HfSiO4 (Cmmm, orthorhombic) by PBE -> calculated smallest direct gap 1.813 eV
niobium hafnium phosphide NbHfP (Pnma, orthorhombic) by SevenNet-l3i5 (machine-learned potential) -> enthalpy of formation -0.86 eV atom⁻¹
La-Cu compound LaCu2 (P6/mmm, hexagonal), 2 GPa by PET-OMat-S (machine-learned potential) -> lowest optical-branch frequency at the BZ center (negative for an imaginary mode) 118.9 cm^-1
14H-SiC (P3m1), +1% biaxial strain in the (10-10) plane by GFN1-xTB (tight binding) -> m_e* 0.63 m_0 [experimental value: unstrained SiC (α, wurtzite, P63mc): electron mass 0.6 m_e]
NaBaZrTaO6 (F-43m, cubic) by PBEsol -> cell volume per atom 13.5 Å3/atom
t-ZrO2, lattice parameters set to SnO2 values by PBE (remark: doubtful) -> orientationally averaged effective hole mass (harmonic average) 1.348 m_0
HfSnS2Se2, two-dimensional (2D) nanosheet, uniaxially strained in-plane by -1%, normal to a shortest lattice vector by MS2 (remark: doubtful) -> EA 6.12 eV
In2TeSe (R3m, rhombohedral) by rev-vdW-DF2 -> enthalpy of formation -0.44 eV atom⁻¹
ferroelectric LiNbO3 (R3c, rhombohedral), -2% strain applied along the [1-100] axis by PBEsol -> cell volume per atom 10.4 Å3/atom [experimental value: unstrained LiNbO3 (R3c): volume 10.63 Å³/atom (293 K, diffraction)]
TlIn3SbBi3 (Amm2, orthorhombic) by LDA -> density of states within about 0.2 eV of the Fermi energy 0.319 states/eV per atom
ruthenium cobalt silicide RuCo3Si8 (C2/m, monoclinic) by PET-OMat-S (machine-learned potential) -> lowest optical-branch frequency at the BZ center (negative for an imaginary mode) 45.12 cm^-1
zinc-blende SiGe by PBE -> polycrystalline longitudinal sound velocity 6.245 km/s, polycrystalline transverse sound velocity 3.838 km/s, θ_D from elastic constants 450.6 K
lithium titanium selenide LiTi2Se4 (Fd-3m, cubic) by GFN1-xTB (tight binding) -> compression modulus 51 GPa
Zn3Sb2S2Cl8 (C2/m, monoclinic) by PBEsol -> cell volume per atom 23.2 Å3/atom
aluminum gallium nitride AlGa2N3 (Imm2, orthorhombic), (001) biaxial strain, ε = +1% by PET-OMat-S (machine-learned potential) -> ΔE vs. the undeformed cell 1.888 meV per atom, half-trace of the in-plane stress tensor (compression negative) 2.626 GPa
GeF2 (Pnma, orthorhombic), +3% strain applied along the [010] axis by HSE06@PBE -> calculated bandgap energy 5.28 eV